DFT results

rhombohedral InNaSe2 (R-3m) / r2SCAN meta-GGA / lattice parameter along the a axis 3.997 Å / lattice parameter c 20.880 Å; vs experimental value: a = 3.972, c = 20.89 Å (CsCl2I type)
cubic SnRb2Br6 / r2SCAN meta-GGA / lattice parameter along the a axis 10.762 Å; vs experimental value: a = 10.678 Å (powder X-ray diffraction)